Simulation summary

* tetragonal V2ZnO4, uniaxially strained by -1.2% along [110]: GGA-PBE volume 10.6 Å³ per atom [measured: unstrained V2ZnO4 (Fd-3m): volume = 10.62 Å³/atom (diffraction)]